First-principles data

Compound & Space group & System & Theory & Remark & Result & observed \\
\hline
Lu5ScWO12 & P1 & - & HSE & - & calculated minimum direct energy gap 4.499 eV & - \\
SrZrO3 & R3c & at the lattice parameters of CaZrO3 & GGA-PBEsol & - & calculated minimum direct energy gap 4.079 eV & - \\
Zn4S3Se & P-4m2 & 16 GPa & SG4 & - & calculated minimum direct energy gap 2.347 eV & - \\
RhBr3 & C2/m & 2 GPa & HSEsol & - & calculated minimum direct energy gap 2.515 eV & - \\
NaCuHgSnSe4 & I-4 & (110)-plane biaxial strain: +1.2% & SCAN0 & - & calculated minimum direct energy gap 1.425 eV & - \\
BeZn2S3 & Imm2 & 9 GPa & HSE & - & calculated minimum direct energy gap 4.195 eV & - \\
Li2Ga2Se3Te & C2 & +1% biaxial strain in the (010) plane & HSE & - & calculated minimum direct energy gap 2.916 eV & - \\
CsRbAu2Te2Se4 & C2 & +1% axial strain in the [100] direction & r²SCAN & doubtful: two programs disagree under PBEsol & calculated minimum direct energy gap 1.521 eV & - \\
Fr2CuAgO4 & Amm2 & +3% axial strain in the [100] direction & LDA+SOC & - & calculated minimum direct energy gap 1.081 eV & - \\
InGaS3 & P63/mmc & - & HSE & - & calculated minimum direct energy gap 0.873 eV & InGaS3 (P61): band gap = 2.73 eV (imaging spectroscopic ellipsometry) \\
Lu2C3N6 & C2/m & at the lattice parameters of Y2C3N6 & B3PW91 & - & calculated minimum direct energy gap 4.262 eV & - \\
Cs2RbRhCl6 & Fm-3m & +3% [110]/[001] shear strain & DD-r²SCANH & - & calculated minimum direct energy gap 5.496 eV & - \\
LaAlF6 & Fm-3m & - & AM05 & - & calculated minimum direct energy gap 6.455 eV & - \\
Na2ScBO4 & I-4 & - & HSE & - & calculated minimum direct energy gap 5.866 eV & - \\
MgZn3Se4 & Pm & on the lattice of MgZn3S4 & HSE & - & calculated minimum direct energy gap 3.247 eV & - \\
In2Al5P7 & R3m & - & GAM & - & calculated minimum direct energy gap 2.355 eV & - \\
InAlN2 & P3m1 & 6 GPa & HSE & - & calculated minimum direct energy gap 2.209 eV & Al0.5In0.5N (alloy, wurtzite, P63mc): optical gap = 2.56 eV (film, sputtered on sapphire, degenerate n-type 10^20-10^21 cm-3, Burstein-Moss shifted) \\
Ag3SeF & R3 & - & r²SCAN & - & calculated minimum direct energy gap 0.947 eV & - \\
RbCsSc2Te4 & P-6m2 & - & PBEsol+SOC & - & calculated minimum direct energy gap 1.000 eV & - \\
CdBe7S5Se3 & P3m1 & - & r²SCAN0+SOC & - & calculated minimum direct energy gap 3.898 eV & - \\
Cu2GeSe2Te & Imm2 & - & HSE & doubtful & calculated minimum direct energy gap 0.605 eV & - \\
HfTeH2 & R3m & - & LDA & doubtful: the gap is so narrow that the bands may be crossed or inverted & calculated minimum direct energy gap 0.640 eV & - \\
CuAu-type CuInS2 & - & (001)-plane biaxial strain: -0.5% & HSE & - & calculated minimum direct energy gap 1.214 eV; strain-induced change in total energy 0.276 meV atom⁻¹; average of the two in-plane principal stresses (tension taken as positive) -0.412 GPa & unstrained CuInS2 (tetragonal, I-42d): band gap = 1.5 eV (direct) \\
CsGaTe2 & C2/c & - & HSE & - & calculated minimum direct energy gap 2.345 eV & - \\